Compound  Symmetry  System  Theory  Remark  Volume per atom [A^3/atom]  expt.
Zr$_{2}$CSn MAX phase  -  uniaxial strain ∥ [11$\bar{2}$0]: -0.8%  DFT (PBE)  -  18.1  -
CdZnSe$_{2}$  P3m1  -  Stillinger-Weber (force field)  -  25.1  -
L12 NbRh$_{3}$  -  -  DFT (r2SCAN)  -  14.4  volume 14.34 Å³/atom (diffraction)
MgZn2O3  P3m1  -  CHGNet 0.3.0 (machine-learned potential)  -  12.3  -
Ag6GaSn  Pmm2  -1.5% biaxial strain in the (001) plane  PET-MAD-S 1.6 (machine-learned potential)  -  17.7  -
MoAlN2  P3m1  -  rSCAN  -  11.1  -
W$_{2}$MoCo  Fm$\bar{3}$m  uniaxial strain ∥ [111]: +0.8%  EAM (force field)  -  15.1  -
ZrTi$_{3}$O$_{8}$  Cm  (100) biaxial strain, ε = +0.8%  r²SCAN+D3(BJ)-ATM  -  12.7  -
MgZnS$_{2}$  R3m  -  DFT (PBE)  -  21.6  -
SrHg2As2  P-3m1  -  DFT (r2SCAN)  -  26.4  -
GeSi$_{4}$C$_{4}$Sn  P3m1  -  GFN1-xTB (tight binding)  -  13.6  -
Ti$_{4}$Mo$_{2}$CN  P$\bar{3}$m1  P = 4 GPa  PET-MAD-S 1.6 (machine-learned potential)  -  13.0  -
In$_{2}$PAs  P$\bar{4}$m2  uniaxial strain ∥ [001]: +2%  DFT (LDA)  -  26.4  -
tetragonal Br4 Fe1 K1  No. 123  -  SevenNet-l3i5 (machine-learned potential)  -  33.4  -
antifluorite lithia  -  -  WC  -  8.1  volume 8.22 Å³/atom (diffraction)
SnSiGe$_{2}$  R3m  (0001) biaxial strain, ε = -3%  GFN1-xTB (tight binding)  -  24.6  -
CsLuC$_{2}$O$_{6}$  C2/c  uniaxial strain ∥ [100]: -1%  DFT (r2SCAN)  -  15.2  -
Sc$_{5}$YN$_{6}$  P2/m  -  DFT (PBEsol)  -  11.7  -
BaHf2O6Sr  P4/mmm  at 5 GPa  DFT (PBEsol)  -  13.7  -
YScInN$_{3}$  I4mm  (100) biaxial strain, ε = +2%  DFT (PBEsol)  -  13.1  -
Li$_{7}$MnAs$_{4}$  P$\bar{4}$2m  -  MACE-MPA-0 (machine-learned potential)  -  19.3  -
Eu2AgGa10Si2  P4/nbm  -  PBE+U  -  20.5  -
cubic perovskite rubidium magnesium fluoride  -  -  DFT (PBEsol)  -  13.4  -
MgScS2I  I-4m2  +0.75% biaxial strain in the (001) plane  PET-MAD-S 1.6 (machine-learned potential)  -  27.0  -
SbB$_{2}$N$_{3}$  Cm  -  DFT (LDA)  doubtful: it relaxed to a cell whose proportions differ from the given one's by over 8%  12.9  -
cubic BaTiO3  Pm-3m  -  DFT (r2SCAN)  -  12.9  volume 13.14 Å³/atom (298 K, diffraction)
MnAs$_{4}$  P$\bar{1}$  -  DFT (PBEsol)  -  17.8  -
Ca2TeSe  P4mm  P4mm order with 50% unlike pairs  PBE+D3(BJ)  -  28.4  -
Zn5Se4Te  I-4m2  -  PET-OMAD-S (machine-learned potential)  -  23.5  -
Cu$_{3}$Zn$_{2}$  R$\bar{3}$m  (0001) biaxial strain, ε = +4.5%  DFT (PBE)  -  13.7  -
hcp yttrium  -  P = 8 GPa  DFT (r2SCAN)  -  28.6  Y (P63/mmc) at ambient pressure: volume 33.01 Å³/atom (diffraction)
zinc telluride  -  (001) biaxial strain, ε = +2.4%  DFT (PBEsol)  -  28.5  unstrained ZnTe (F-43m): volume 28.22 Å³/atom (diffraction)